Computed values

formula; space group; case; method; volume [Å³/atom]; measured
Tl3BrCl2; P-3m1; -; r2SCAN; 29.6; -
hydrogen iodide (HI); P4̄2₁c; -; r²SCAN+rVV10; 28.0; HI (C2/c): volume = 28.91 Å³/atom (diffraction)
potassium dicyanamide (KC₂N₃); Cmcm; -; HSE06+D3; 12.9; KC2N3 (P21/c): volume = 15.18 Å³/atom (diffraction)
CaCu5-type YCu₅; -; -; r2SCAN; 14.5; volume = 14.81 Å³/atom (diffraction)
TiMoSn intermetallic; Cmcm; -; r2SCAN; 17.9; -
AgC4N3; P21/m; -; r²SCAN+D4; 15.3; -
sodium calcium arsenide NaCa₂As₃; Cmcm; -; r²SCAN+rVV10; 25.6; -
mercury beryllium bromide HgBeBr₄; P4̄2c; -; HSE06+D3; 28.9; -
SbAsO₃; Pnma; non-spin-polarized; r²SCAN+rVV10; 17.6; SbAsO3 (P21/c): volume = 16.22 Å³/atom (diffraction)
Sr2PdC3; P-3m1; -; r2SCAN; 21.1; -
TlBi(IO₃)₄; P2₁2₁2; -; r²SCAN+rVV10; 15.5; -
manganese(III) bromide (MnBr₃); R3̄c; -; r²SCAN+U+rVV10; 26.1; -
PdSbPo; Pca2₁; -; r²SCAN+rVV10; 24.9; -
gallium aluminum oxide Ga₃AlO₆; R3; -; HSE06; 9.3; -
cesium copper oxide CsCuO₂; Cmcm; -; HSE06; 22.1; volume = 21.59 Å³/atom (diffraction)
K₂Ga₂Sb₂O₇; P3̄; -; r²SCAN+rVV10; 17.7; -
Pd₅HgIn₄ intermetallic; R3̄m; -; r2SCAN; 17.4; -
MgAu₅ intermetallic; P6̄2m; -; r2SCAN; 17.4; -
potassium thorium gold germanide KThAu₂Ge₂; P3̄m1; -; PBEsol; 24.9; -
TiSi₂O₆; C2/c; -; r²SCAN+rVV10; 13.3; -
In2SnP2; R3m; -; r2SCAN; 27.6; -
SrIn6Bi; P4/mmm; -; r2SCAN; 28.3; -
KNa2TaO4; P2/c; -; r2SCAN; 14.2; -
YbZnSi; P-6m2; -; r2SCAN; 19.9; -